DFT results

| Formula | Space group | System | Theory | Remark | Result | experiment |
|---|---|---|---|---|---|---|
| orthorhombic AlB₂P₂As | Imm2 | under 5 GPa | N12 | - | average volume per atom 14.0 Å^3/atom | - |
| rock-salt InP | Fm-3m | - | r²SCAN | - | average volume per atom 20.7 Å^3/atom | InP (F-43m): volume = 25.27 Å³/atom (diffraction) |
| rhombohedral Hg₃ZnSe₂Te₂ | R3m | - | PET-MAD-S 1.6 (machine-learned potential) | - | elastic stiffness constant C44 13.45 GPa; ν (Hill average) 0.352; longitudinal sound speed in the polycrystalline material 2.941 km/s; speed of sound (shear waves, polycrystal) 1.407 km/s; elastic Debye temperature θ_D 150.3 K | - |
| tetragonal InB₃N₄ | P-4m2 | - | MACE-MPA-0 (machine-learned potential) | - | heat of formation -0.53 eV atom⁻¹ | - |
| LaAuZn | P-6m2 | - | r²SCAN | - | D_calc 9.502 g/cc; average nearest-neighbor distance ⟨d_NN⟩ 2.867 Å; unit cell dimension a 4.614 Å; unit-cell edge length c 3.804 Å; average distance from the Au site to its 3 nearest neighbors 2.664 Å | - |
| TiNbMo3 | R3m | - | vdW-DF-cx | - | heat of formation -0.14 eV atom⁻¹ | - |
| rhombohedral LaPtAuIn | R3m | - | SevenNet-l3i5 (machine-learned potential) | - | modulus of rigidity (Hill average) 21.14 GPa; modulus of elasticity (Hill average) 57.80 GPa; elastic stiffness constant C11 118.8 GPa; elastic stiffness constant C12 82.58 GPa; elastic stiffness constant C13 50.15 GPa; elastic stiffness constant C33 80.38 GPa | - |
| tetragonal Pt₅Au | P4/mmm | - | r2SCAN+SOC | - | average volume per atom 15.6 Å^3/atom | - |
| orthorhombic Ti₂Nb₂SeS | Imma | - | r2SCAN+D3(BJ) | - | average volume per atom 17.5 Å^3/atom | - |
| NiAs-type AlAs | - | biaxial ε_∥ = -2.4%, (0001) plane | PBEsol | - | frequency of the lowest Γ-point optical mode (negative values denote imaginary frequencies) 145.9 cm⁻¹ | - |
| Ga7P2As3Sb2 | R3m | - | GFN1-xTB (tight binding) | - | average volume per atom 24.9 Å^3/atom | - |
| monoclinic ScY₂AlN₄ | P2/m | - | HSE06 | doubtful | CBM effective mass 0.27 m_0 | - |